Computed values

According to HSE, TlInCl<sub>3</sub> in R3, no. 146 (-0.75% biaxial strain in the (0001) plane) has a computed smallest direct gap of 3.025 eV.
At the RS-DDH level, Ba2CuO2F in R-3m shows a computed smallest direct gap of 4.875 eV.
At the HSE level, Cu<sub>2</sub>MgTiS<sub>2</sub>Se<sub>2</sub> in Fmm2, no. 42 shows a computed smallest direct gap of 1.814 eV.
According to HSE, Cs2KRhCl6 in Fm-3m has a computed smallest direct gap of 3.285 eV.
According to HSE, ZrSn<sub>3</sub>S<sub>3</sub>Se<sub>5</sub> in P3m1, no. 156 has a computed smallest direct gap of 1.621 eV.
At the WC level, NaMg4Sb3 in P4/mmm (at 2 GPa) (remark: doubtful: the gap is so narrow that the bands may be crossed or inverted) shows a computed smallest direct gap of 0.697 eV.
At the PBE0 level, NbSe<sub>2</sub>Cl<sub>2</sub> in C2/m, no. 12 shows a computed smallest direct gap of 2.330 eV.
According to HSE, AgAcPH in P4/nmm, no. 129 (+3.6% shear strain between [100] and [001]) has a computed smallest direct gap of 0.619 eV.
According to DD-PBE0, Bi<sub>5</sub>SbWO<sub>12</sub> in P1, no. 1 (+4.5% biaxial strain in the (010) plane, other dimensions held) has a computed smallest direct gap of 3.865 eV.
As measured, GaSe (P63mc) has a band gap of 3.5 eV (film, 1 layer, 77 K, scanning tunnelling spectroscopy). According to r2SCAN0, 4H-gallium monoselenide (+2% uniaxial strain along [1-100], other dimensions held) has a computed smallest direct gap of 2.505 eV.
According to HSE, Hg<sub>2</sub>Zn<sub>5</sub>S<sub>5</sub>Te<sub>2</sub> in R3m, no. 160 has a computed smallest direct gap of 0.650 eV and a reciprocal of the direction-averaged inverse hole effective mass of 0.317 m_e.
At the r²SCAN level, SrZnOTe in P6<sub>3</sub>mc, no. 186 (+1.5% biaxial strain in the (10-10) plane, other dimensions held) shows a computed smallest direct gap of 2.303 eV.
At the WC level, B<sub>4</sub>P<sub>3</sub>Sb in Amm2, no. 38 (+1.5% uniaxial strain along [100], other dimensions held) shows a computed smallest direct gap of 0.608 eV.
According to HISS+SOC, HgGa2PbBr4 in C2/m has a computed smallest direct gap of 2.762 eV.
According to DD-RSH-CAM, Ca3MgF8 in Immm (on the lattice of MgCd3F8) has a computed smallest direct gap of 13.60 eV.
At the PBEsol+D3(BJ) level, MgHgS<sub>2</sub> in I-42d, no. 122 shows a computed smallest direct gap of 1.480 eV.
According to sX-LDA, CdHgZn<sub>2</sub>S<sub>4</sub> in Cm, no. 8 (-0.75% uniaxial strain along [010]) has a computed smallest direct gap of 1.702 eV.
At the RS-DDH level, B<sub>2</sub>NP in P-4m2, no. 115 (+3% biaxial strain in the (110) plane, other dimensions held) shows a computed smallest direct gap of 2.155 eV.
Experiment gives unstrained NaCl (Fm-3m) a band gap of 9.0 eV (approximate, optical absorption). According to DD-RSH-CAM, rock-salt NaCl in Fm-3m (+0.8% biaxial strain in the (110) plane) has a computed smallest direct gap of 8.701 eV.
At the GW (G₀W₀@r2SCAN) level, CuGa<sub>3</sub>As<sub>2</sub>Te<sub>2</sub> in P-4m2, no. 115 shows a computed smallest direct gap of 0.715 eV.
At the HSEsol level, Rb<sub>2</sub>SrSnS<sub>4</sub> in I-42m, no. 121 shows a computed smallest direct gap of 3.358 eV.
According to rVV10, SiSSe in Ima2, no. 46 (+1% biaxial strain in the (010) plane) (remark: doubtful: it relaxed to a cell whose proportions differ from the given one's by over 8%) has a computed smallest direct gap of 2.106 eV.
At the HSE level, TlScF<sub>6</sub> in R-3, no. 148 (+3.6% uniaxial strain along [0001]) shows a computed smallest direct gap of 6.210 eV.
At the GW (G₀W₀@r2SCAN) level, WMo3SSe7 in P3m1 shows a computed smallest direct gap of 1.347 eV.
At the DD-PBE0 level, TlCdFI2 in P21/m (on the lattice of TlCdFBr2) shows a computed smallest direct gap of 3.528 eV.
At the HSE level, disodium carbonate in P6<sub>3</sub>/mcm, no. 193 shows a computed smallest direct gap of 6.822 eV.
According to MGGAC, In<sub>2</sub>AlGaSe<sub>4</sub> in P1, no. 1 has a computed smallest direct gap of 0.848 eV.
At the r²SCAN level, magnesium boronitride in P4/mmm, no. 123 (+3% biaxial strain in the (001) plane) shows a computed smallest direct gap of 0.616 eV.
At the HSE06+D3(BJ) level, SbPTeSe2 in Cm (on the lattice of SbAsTeSe2) shows a computed smallest direct gap of 0.323 eV.
At the WC level, YIn2AlN4 in Cmmm shows a computed smallest direct gap of 0.423 eV.
At the revPBE0 level, ScGaAlN<sub>3</sub> in Imm2, no. 44 (-0.75% uniaxial strain along [010]) shows a computed smallest direct gap of 4.121 eV.
According to revM11, Ag<sub>2</sub>HgBr<sub>2</sub>I<sub>2</sub> in P1, no. 1 (-0.75% biaxial strain in the (010) plane) has a computed smallest direct gap of 6.688 eV.